DFT (PBEsol) gives In2Ga2As3P (P3m1) (+1% biaxial strain in the (10-10) plane) a mean atomic volume of 25.1 Å3/atom.
r2SCAN meta-GGA gives ScTe (Fm-3m) a mean atomic volume of 25.6 Å3/atom. Experimentally, ScTe (P63/mmc) has a volume of 24.71 Å³/atom (293 K, diffraction).
DFT (PBEsol) gives cobalt(II) selenide (P63/mmc, no. 194) (+0.5% uniaxial strain along [0001]) a mean atomic volume of 14.0 Å3/atom. Measurements on unstrained CoSe (P63/mmc) find a volume of 15.12 Å³/atom (diffraction).
optB88-vdW gives purple plague (AuAl2) (Fm-3m) (-0.5% uniaxial strain along [111]) a mean atomic volume of 19.0 Å3/atom. Measurements on unstrained AuAl2 (Fm-3m) find a volume of 18.00 Å³/atom (diffraction).
DFT (PBE) gives CoRuCu (I4mm) a mean atomic volume of 12.2 Å3/atom.
r2SCAN meta-GGA predicts that HfTiO4 (P-4m2) has a mean atomic volume of 10.4 Å3/atom.
MACE-MPA-0 (machine-learned potential) gives SnSiO4 (P21) a mean atomic volume of 17.9 Å3/atom.
PET-OMat-S (machine-learned potential) gives antifluorite magnesium plumbide (-1% uniaxial strain along [110]) a mean atomic volume of 27.4 Å3/atom. As measured, unstrained Mg2Pb (Fm-3m) has a volume of 26.62 Å³/atom (diffraction).
PET-OMat-S (machine-learned potential) predicts that ordered Na0.5Li0.5NiO2 (C2/m, no. 12) (+1% biaxial strain in the (001) plane) has a mean atomic volume of 9.6 Å3/atom.
MACE-MPA-0 (machine-learned potential) gives Ge2Si5C5 (Cm, no. 8) (at 3 GPa) (remark: doubtful: it relaxed to a cell whose proportions differ from the given one's by over 8%) a mean atomic volume of 12.4 Å3/atom.
PET-MAD-S 1.6 (machine-learned potential) predicts that La2PbHfO6 (R-3, no. 148) has a mean atomic volume of 16.1 Å3/atom.
MACE-MPA-0+D3(BJ) (machine-learned potential) predicts that ordered Ga0.2Al0.8N (Imm2, no. 44) has a mean atomic volume of 10.6 Å3/atom.